HSE06 predicts that B4Fe3LaO12 (R32, #155) has a calculated least direct gap of 3.72 eV, a density of 4.38 g/cm³ and an energy above competing phases of 23 meV/atom. HSE06 gives AgCuCdSnSe4 (I-4) a calculated least direct gap of 0.74 eV, a calculated band gap with spin-orbit coupling of 0.64 eV, a density of 5.63 g/cm³ and an energy above competing phases of 11 meV/atom. HSE06 predicts that CaCdO2 (R-3m, #166) has a calculated least direct gap of 3.92 eV. When Cd0.5Ca0.5O (alloy, Fm-3m) is measured, the optical gap is 2.83 eV. HSE06 gives LaO6SbSr2 (P2_1/c, #14) a calculated least direct gap of 5.79 eV, a calculated band gap with spin-orbit coupling of 5.58 eV, a density of 5.89 g/cm³ and an energy above competing phases of -6 meV/atom. Measurements on LaO6SbSr2 (cubic, Fm-3m) find a density of 5.91 g/cm³. HSE06 gives Ag3SbTe4 (I-42m) a calculated least direct gap of 0.12 eV and a calculated band gap with spin-orbit coupling of 0.00 eV. r2SCAN gives Bi4PbS7 (C2/m, #12) a calculated least direct gap of 1.22 eV. HSE06 predicts that Sr3Fe2O5 (Immm) has a calculated least direct gap of 2.34 eV, a density of 5.21 g/cm³ and an energy above competing phases of 0 meV/atom. HSE06 predicts that SnTa2O6 (Pnma) has a calculated least direct gap of 3.10 eV.